With DFT (PBEsol), we obtain for tetragonal ordered SrZr₀.₅Ti₀.₅O₃ (P4/mcc, #124) a density of 5.338 g/cm³, a mean distance to the nearest neighbour of 2.107 Å, a lattice constant a of 5.603 Å and a lattice constant c of 8.131 Å. Calculations on hexagonal MnFeGe₂ (P6/mmm, #191) ((0001) biaxial strain, ε∥ = +1%, ε⊥ = 0) with DFT-LDA yield a net magnetic moment of 0.68 μB per atom. Experimentally, AlN (F-43m) has a smallest direct gap of 5.93 eV (film, spectroscopic ellipsometry). With r2SCAN meta-GGA, we obtain for cubic AlN (F4̄3m, #216) (+2% strain applied along the [001] axis) a computed smallest direct gap of 4.738 eV. With MEAM (force field), we obtain for orthorhombic MnFe₂Ni₃ (Pmmm, #47) ((100) biaxial strain, ε = -2.4%) an energy relative to the unstrained cell of 13.82 meV/atom and a mean in-plane stress, positive in tension of -8.110 GPa. Calculations on monoclinic ordered Cd₀.₅Zn₀.₅O (Cm, #8) (at 12 GPa) with DFT-LDA (remark: doubtful: the gap is so narrow that the bands may be crossed or inverted) yield a computed smallest direct gap of 0.066 eV. With MACE-MPA-0 (machine-learned potential), we obtain for Sr2ZrRuO6 (Pmm2) a formation energy of -2.62 eV per atom. Calculations on an atomically thin sheet of ordered Hf₀.₅Zr₀.₅Se₂ with DFT (PBEsol) yield a mean distance to the nearest neighbour of 2.658 Å, a height between the outermost atoms of 3.155 Å, a lattice constant a of 3.724 Å, a lattice constant b of 6.449 Å and a mean distance from the Se site to its 3 nearest neighbours of 2.665 Å. Calculations on monoclinic BAlN₂ (Cm, #8) with DFT (PBE) yield a computed smallest direct gap of 4.500 eV.